GFN1-xTB (tight binding) predicts that ordered GaP0.75As0.25 in P-4m2 ((001)-plane biaxial strain: -1.6%) has a volume of 22.5 Å³ per atom. PBE+D3(BJ) predicts that wurtzite AlSb ((0001)-plane biaxial strain: -0.75%) has a volume of 28.9 Å³ per atom. Experiment gives unstrained AlSb (F-43m) a volume of 28.86 Å³/atom (diffraction). DFT (PBEsol) gives Cd3Mg4S4Se3 in R3m (+2.4% biaxial strain in the (11-20) plane) a volume of 25.6 Å³ per atom. PET-OMAD-S (machine-learned potential) gives ordered Si0.25Ge1.75Mo in Pm ((001)-plane biaxial strain: +0.5%) a volume of 15.4 Å³ per atom.